Computed values

formula & space group & case & theory & remark & result & experiment \\
\hline
InAl2P2As & I-4m2 & - & HSE06 & - & computed smallest valence-to-conduction band gap at the same k-point 2.512 eV & - \\
InGa6As5Sb2 & Imm2 & +2% biaxial strain in the (001) plane, other dimensions held & HSE06 & - & computed smallest valence-to-conduction band gap at the same k-point 0.292 eV & - \\
CdHg5Te6 & P3m1 & under uniaxial strain of +1.6% in the [0001] direction & HSE12 & - & computed smallest valence-to-conduction band gap at the same k-point 0.283 eV & - \\
BeCdZnS3 & Cm & - & HSE06 & - & computed smallest valence-to-conduction band gap at the same k-point 3.164 eV & - \\
In2LuAlS6 & R3 & on the lattice of Y2LuAlS6 & r2SCAN & - & computed smallest valence-to-conduction band gap at the same k-point 1.832 eV & - \\
Sn3SeS5 & R3 & - & GW (G0W0@r2SCAN) & - & computed smallest valence-to-conduction band gap at the same k-point 2.460 eV & - \\
GeTe2 & P4_12_12 & - & HSE06 & - & computed smallest valence-to-conduction band gap at the same k-point 1.754 eV & - \\
RbAuC2 & P4/mmm & - & HSE06 & - & computed smallest valence-to-conduction band gap at the same k-point 3.123 eV & - \\
ordered Ga0.5Al0.5N & Pmc2_1 & -3% (001) biaxial strain, out-of-plane dimension fixed & HSE06 & - & computed smallest valence-to-conduction band gap at the same k-point 4.811 eV; elastic strain energy 34.63 meV per atom; average in-plane normal stress (+ tensile, − compressive) -17.91 GPa & - \\
TiZr2S2Se4 & C2/m & under biaxial strain of +2.25% in the (010) plane & HSE06+D3(BJ) & - & computed smallest valence-to-conduction band gap at the same k-point 0.902 eV & - \\
MgSiO3 post-perovskite & Cmcm & - & DD-r2SCANH & - & computed smallest valence-to-conduction band gap at the same k-point 9.084 eV & MgSiO3 (enstatite, Pbca): band gap 8.8 eV (300 K, normal-incidence specular reflectance) \\
SnGe2SiSe8 & P-4 & - & HSE06 & - & computed smallest valence-to-conduction band gap at the same k-point 2.381 eV & - \\
LiBaBi & P63/mmc & - & GW (G0W0@HSE06) & - & computed smallest valence-to-conduction band gap at the same k-point 1.384 eV & - \\
BaRuCdH6 & Cm & - & DD-PBE0 & - & computed smallest valence-to-conduction band gap at the same k-point 2.710 eV & - \\
Na2BaSrSb2 & P-4m2 & - & SCAN & - & computed smallest valence-to-conduction band gap at the same k-point 1.749 eV & - \\
Be3Zn2S3Se2 & R3m & - & DD-r2SCANH & - & computed smallest valence-to-conduction band gap at the same k-point 4.203 eV & - \\
BaZn3O4 & Cmmm & - & r2SCAN & - & computed smallest valence-to-conduction band gap at the same k-point 0.737 eV & - \\
Al3BP3As & Pmm2 & under biaxial strain of +0.5% in the (001) plane & PBEsol & - & computed smallest valence-to-conduction band gap at the same k-point 0.574 eV & - \\
ScTaO4 & Pnc2 & - & LAK & - & computed smallest valence-to-conduction band gap at the same k-point 4.373 eV & - \\
Li2AlGaI8 & C2 & +1.5% uniaxial strain along [001] & HSE06 & - & computed smallest valence-to-conduction band gap at the same k-point 3.817 eV & - \\
PbO & Pnma & - & rVV10 & - & computed smallest valence-to-conduction band gap at the same k-point 1.655 eV & PbO (P4/nmm): smallest direct gap 2.84 eV (300 K, optical absorption) \\
YZn3Sb3 & P6_3/mmc & - & r2SCAN+rVV10 & doubtful: the gap is so narrow that the bands may be crossed or inverted & computed smallest valence-to-conduction band gap at the same k-point 0.350 eV & - \\
Cs4Pt2S2TeSe & Cm & - & HSE06 & - & computed smallest valence-to-conduction band gap at the same k-point 2.361 eV & - \\
BiInSe2 & R3m & - & AM05 & - & computed smallest valence-to-conduction band gap at the same k-point 0.654 eV & - \\